Computed values

| compound | space group | case | method | remark | volume [Å³ per atom] | measured |
|---|---|---|---|---|---|---|
| BaNbS$_{3}$ | Pm-3m | - | GGA-PBEsol | - | 22.4 | - |
| ZrB$_{2}$C | R-3m | - | HSE | - | 9.9 | - |
| LaPdSi2 | Cmcm | +0.75% biaxial strain in the (001) plane | GGA-PBEsol | - | 19.3 | - |
| FeSnPb | Ima2 | spins alternating (110) planes | GGA-PBEsol | - | 19.7 | - |
| Ni$_{7}$PtAl$_{4}$ | Pm | - | r²SCAN | - | 11.7 | - |
| V$_{3}$Se$_{4}$ | P-1 | -1.5% uniaxial strain along [001] | PET-OMat-S (machine-learned potential) | - | 17.9 | unstrained V3Se4 (C2/m): volume 18.24 Å³/atom (diffraction) |
| VFe | P4/nmm | - | PET-OMat-S (machine-learned potential) | - | 12.2 | VFe (Pm-3m): volume 12.32 Å³/atom (diffraction) |
| Ge$_{8}$S$_{5}$SeTe$_{2}$ | P2/m | - | MACE-MPA-0 (machine-learned potential) | - | 22.2 | - |
| Ti$_{2}$Mo$_{5}$ | R-3m | - | EAM (force field) | - | 16.1 | - |
| KAlTe$_{2}$ | Cccm | - | r²SCAN | - | 36.2 | - |
| In$_{5}$As$_{2}$Sb$_{3}$ | R3m | - | vdW-DF-cx | - | 33.0 | - |
| magnesium silicide | Pnma | -1.6% uniaxial strain along [001] | PET-OMat-S (machine-learned potential) | - | 19.6 | unstrained Mg2Si (Fm-3m): volume 21.34 Å³/atom (diffraction) |
| lutetium sulfide | Pnma | +2% uniaxial strain along [001] | r²SCAN | - | 20.5 | - |
| Fe$_{4}$Co$_{2}$PdNi | Amm2 | - | EAM (force field) | doubtful: it relaxed to a cell whose proportions differ from the given one's by over 8% | 11.9 | - |
| PdO$_{2}$F$_{2}$ | P-1 | - | DFT-LDA | doubtful: it relaxed to a cell whose proportions differ from the given one's by over 8% | 11.3 | - |
| RbUF$_{6}$ | R-3 | - | GGA-PBEsol | - | 18.0 | - |
| PrCuAl$_{3}$ | I4mm | - | HSE | - | 19.1 | - |
| GeSi$_{6}$C | Amm2 | +1.5% uniaxial strain along [001] | PET-MAD-S 1.6 (machine-learned potential) | - | 17.7 | - |
| LiHf2N3 | P-3m1 | - | GGA-PBEsol | - | 11.4 | - |
| BaCaMnO4 | I4mm | +0.5% uniaxial strain along [001] | HSE | - | 13.2 | - |
| MnFeNi6 | P4/mmm | - | MACE-MPA-0 (machine-learned potential) | - | 11.3 | - |
| ZnGa$_{2}$GeN$_{4}$ | I-42m | - | GGA-PBEsol | - | 11.3 | - |
| Zn$_{7}$S$_{5}$Se$_{2}$ | R-3m | at 4 GPa | GGA-PBEsol | - | 15.9 | - |
| rock-salt indium phosphide | - | - | GGA-PBEsol | - | 20.3 | InP (F-43m): volume 25.41 Å³/atom (diffraction) |